Simulation summary

According to SevenNet-0 (machine-learned potential), MnFeNi4Ga2 in P4/mmm (+1% uniaxial strain along [001]) has a volume of 12.0 Å³ per atom.
At the r2SCAN level, Pd5Zn3 in Cmmm (-3% biaxial strain in the (010) plane) shows a volume of 14.0 Å³ per atom.
According to PBEsol, rhombohedral CdPb7Te8 in R3m has a volume of 42.6 Å³ per atom.
At the r2SCAN level, Pt4Ag2InGa in P4/mmm (+2% biaxial strain in the (001) plane) shows a volume of 16.4 Å³ per atom.
According to PBEsol, tetragonal Tl2CuCl2Br2 in I4/mmm has a volume of 26.0 Å³ per atom.
At the r2SCAN level, tetragonal Ti4CrS4 in I4/m shows a volume of 15.7 Å³ per atom.
At the PET-OMat-S+D3(BJ) (machine-learned potential) level, Nb2Os3Sn2 in R3m (-3% uniaxial strain along [0001]) shows a volume of 17.5 Å³ per atom.
According to PBEsol, SrIrGe3 in I4mm (+0.75% uniaxial strain along [110]) has a volume of 20.0 Å³ per atom.
According to r2SCAN, orthorhombic lead(IV) oxide (PbO2) in Pnma has a volume of 13.4 Å³ per atom. In experiments on PbO2 (P42/mnm), the volume is 13.88 Å³/atom (diffraction).
According to MACE-MPA-0 (machine-learned potential), rhombohedral Y4Ti3O12 in R-3 has a volume of 11.6 Å³ per atom.
At the PBEsol level, La2Ag2Cu in C2/m shows a volume of 23.8 Å³ per atom.
According to AM05, rhombohedral AuSbO2 in R-3m (-2% biaxial strain parallel to (0001)) has a volume of 17.2 Å³ per atom.